Compound; Space group; System; Theory; Remark; Calculated band gap [eV]; observed
NaBiO3; R3c; -; HSE06 hybrid DFT; -; 1.4; NaBiO3 (R-3): band gap = 2.53 eV
TiSiO₄; #65; uniaxial strain ∥ [001]: +4.5%; HSE06 hybrid DFT; -; 2.7; -
Pb₃Ge₂Te₅; #166; (101̄0)-plane biaxial strain: +1%; DFT (PBEsol); -; 0.4; -
InGaSeTe; #187; -; HSE06 hybrid DFT; -; 0.9; -
potassium tantalum sulfide KTaS₃; #160; at p = 8 GPa; PBE0; -; 1.3; -
indium telluride InTe₃; #160; -; DFT (PBEsol); -; 0.0; -
Cu2MnGaTe4; I-4; +1.6% biaxial strain in the (001) plane; r2SCAN meta-GGA; -; 0.0; -
cesium tantalum niobium oxide Cs₂TaNbO₆; #25; -; WC; -; 1.8; -
lead tin oxide PbSnO₃; #99; -; HSE06 hybrid DFT; -; 2.5; PbSnO3 (Fd-3m): band gap = 2.8 eV (powder, UV-vis diffuse reflectance)
B3 MgO; -; -; r2SCAN meta-GGA; -; 4.3; MgO (rock-salt, Fm-3m): band gap = 7.8 eV (approximate)
ordered In₀.₇₅Al₀.₂₅N; #160; (0001)-plane biaxial strain: +1.6%; HSE03; -; 0.8; -
Hf₄CP₄; #139; (001)-plane biaxial strain: -2.4%; r2SCANh; doubtful: the step to a band edge, which was taken from another method's bands, may not hold here; 0.0; -